Calculated properties

Calculations on SnZn4SeTe4 [R3m] with DFT-PBEsol yield a theoretical band gap of 0.00 eV. With HSE06@PBE, we obtain for rhombohedral NaAgNb₂O₆ [#146] a theoretical band gap of 3.96 eV. Calculations on hexagonal WMoS₄ [#187] with DFT (LDA) yield a theoretical band gap of 0.73 eV. In the lab, WMoS4 (alloy, P63/mmc) shows a band gap of 1.4 eV (photoluminescence at ambient conditions). With DFT-PBE, we obtain for tetragonal ZnCdTe₂ [#115] (+3.6% isotropic strain within the (001) plane) a theoretical band gap of 0.50 eV.